Computed values

| compound | space group | observed | functional | formation enthalpy [eV per atom] |
|---|---|---|---|---|
| β-CdTeO3 | - | CdTeO3 (amorphous): formation enthalpy = -618 kJ/mol | r2SCAN+D3 | -1.3 |
| C15 CePt2 | - | - | PET-OMat (a learned potential that was trained on PBE), at its own relaxed structure and not DFT's | -1.0 |
| Zr2Ga | I4/mcm, no. 140 | formation enthalpy = -160 kJ/mol, or -0.553 eV per atom (give or take 0.022, by direct synthesis calorimetry) | PBE+D3 | -0.5 |
| rhombohedral SbI3 | R-3, no. 148 | formation enthalpy = -100 kJ/mol (BiI3 type) | DFT (PBE) | -0.4 |
| Fe2B2O5 | P-1, no. 2 | - | r2SCAN meta-GGA | -2.0 |
| Cr2SiO4 | Fddd, no. 70 | - | vdW-DF3-opt2 | -2.1 |
| C15 LaIr2 | - | - | vdW-DF3-opt2 | -0.7 |
| orthorhombic BiNbO4 | - | - | HSE06, corrected for spin-orbit coupling | -2.1 |
| AlB2-type HfB2 | P6/mmm | formation enthalpy = -336.2 kJ/mol (hexagonal) | PET-OMat (a learned potential that was trained on PBE), at its own relaxed structure and not DFT's | -1.0 |
| YIG (Y3Fe5O12) | - | formation enthalpy = -4980 kJ/mol (cubic garnet, powder, 298 K, oxide melt drop solution calorimetry) | MS2 | -2.3 |
| full-Heusler Ni2TiSn | - | formation enthalpy = -187 kJ/mol (298 K, direct reaction calorimetry) | AM05 | -0.5 |
| NaLiHSiB3O8 | P21/c | - | r2SCAN0 | -2.6 |
| LiBa4Ga5Se12 | P-421c, no. 114 | - | HSE06 hybrid DFT | -1.4 |
| zinc-blende CdSe | F-43m | CdSe (α, P63mc): formation enthalpy = -142.3 kJ/mol (298.15 K, third law evaluation, transpiration vapour pressure) | revTPSS | -0.6 |
| Li2In2SiS6 | Cc, no. 9 | - | vdW-DF-cx | -0.9 |
| spinel MnCr2S4 | Fd-3m | - | BEEF-vdW | -0.8 |
| α-BeSO4 | - | formation enthalpy = -1200.8 kJ/mol (tetragonal, 298 K) | RPBE | -1.7 |
| CrSi | P213, no. 198 | formation enthalpy = -15 kcal/mol (298 K) | r2SCAN meta-GGA | -0.2 |
| ThSi2-type BaGe2 | - | - | r2SCANh | -0.6 |
| L21 Pd2HfAl | - | - | LAK | -0.7 |
| Heusler Rh2CuSn | Fm-3m | - | DFT (PBE) | -0.3 |
| wolframite-type MnMoO4 | - | MnMoO4 (C2/m): formation enthalpy = -1192 kJ/mol (298 K) | PBE+U | -2.1 |
| RbClO3 | R3m, no. 160 | formation enthalpy = -0.8134 eV/atom (298 K) | MS2 | -0.7 |
| rhombohedral LiNbO3 | R3c, no. 161 | formation enthalpy = -1342 kJ/mol (rhombohedral, powder, 298 K, oxide melt solution calorimetry with thermochemical cycle) | LAK | -2.9 |